Formula	Symmetry	Case	Method	Remark	Result	expt.
GeSi5	P2/c	(010) surface, 10.9 Å film, hydrogen-capped	optB88-vdW	doubtful: it includes the strain energy of another functional's geometry	surface formation energy with respect to the bulk and H₂ molecules 0.591 J m-2	-
rock salt CdO	-	cadmium-site sodium, with 6.25% sodium	DFT-r2SCAN	-	near-Fermi-level density of states (DOS, window half-width ≈ 0.4 eV) 0.449 states/eV per atom	-
Mg3Zr4	P63/m	(0001) surface, 7.5 Å film	HSE03	-	workfunction 4.0 eV	-
TlRbS	P3m1, No. 156	(112̄0) surface, d_slab = 6.4 Å	DFT-HSE06	-	computed smallest valence-to-conduction band gap at the same k-point 2.254 eV	-
UO₂Cl₂	R3̄m, No. 166	-	HSE06+D3(BJ)	doubtful	reciprocal of the direction-averaged inverse hole effective mass 2.531 m_0	-
Y5Ni2Sn	Fmmm	neutral Sn-on-Ni antisite, 32-atom cell, from the pure elements	DFT (LDA)	doubtful: it includes the strain energy of another functional's geometry	formation energy E_f -1.5 eV	-
Zn₆Cd₂S₅Te₃	P3m1, No. 156	zinc-site copper (site 5 of 6), substitution level 1/18	DFT (LDA)	doubtful	cell spin magnetic moment 0.000 Bohr magnetons; largest single-site spin moment (m_max) 0.000 Bohr magnetons	-
Pb5GeSe6	P-62m	-	PET-OMat-S (machine-learned potential)	-	bulk elastic modulus 45 GPa	-
Ni₁₂TiSb₃	P4/mmm, No. 123	-	DFT-r2SCAN	-	E_f -0.2 eV atom⁻¹	-
CsBH₄	F4̄3m, No. 216	-	DFT-PBEsol	-	computed electronic band gap 5.5 eV	-
BiSO₃F	P2₁/m, No. 11	(100) surface, d_slab = 9.1 Å	DFT-HSE06	-	computed electronic band gap 5.0 eV	-
Au₄Ba₃	R3̄, No. 148	neutral gold monovacancy (site 2 of 3), in the gold-rich limit, using a cell of 28 atoms	DFT-r2SCAN	-	formation energy E_f 0.9 eV	-
TiCl₂	-	titanium-site scandium in a sheet, substitution level 1/12	PBEsol+DMFT	-	maximum dynamically screened moment of a d shell in the paramagnetic state 0.254 Bohr magnetons; largest equal-time local magnetic moment of any d shell 1.571 Bohr magnetons	-
Cd₂RaP₂	I4/mmm, No. 139	-	PET-MAD-S 1.6 (machine-learned potential)	-	mean atomic volume 26 Å^3/atom	-
W₆NbTa	Imm2, No. 44	(010) surface, d_slab = 9.0 Å	DFT-PBEsol	-	computed electronic band gap 0.0 eV	-
Mn	R3̄m, No. 166	-	DFT-r2SCAN	-	computed electronic band gap 0.0 eV	Mn (P4132): band gap = 0 eV (a metal, no gap)